Computed values

compound & space group & system & expt. & theory & remark & theoretical widest gap near the Fermi level [eV] & theoretical gap between filled and empty levels [eV] \\
\hline
wurtzite-derived Zn$_{3}$WN$_{4}$ & - & - & band gap = 4.0 eV (powder, diffuse reflectance) & r²SCAN0 & - & 4.923 & 4.923 \\
Cu2InAlTe4 & I-42m & Ag substituting for Cu, 25% Ag & - & DD-r²SCANH & doubtful: differences from other cells or methods may come from unequal k-meshes, smearings or other settings & 1.128 & 1.128 \\
In$_{2}$Ga$_{2}$P$_{3}$As & P1 & neutral point defect In$_\text{Ga}$ (site 4 of 4), periodic cell with 32 atoms & - & GW (G0W0@r²SCAN) & - & 1.232 & 1.232 \\
I & C2 & point defect Cl$_\text{I}$ (site 3 of 4), 1 of 24 replaced & undoped I (Cmce): band gap = 1.24 eV & HSE06+D3(BJ) & - & 1.397 & 1.397 \\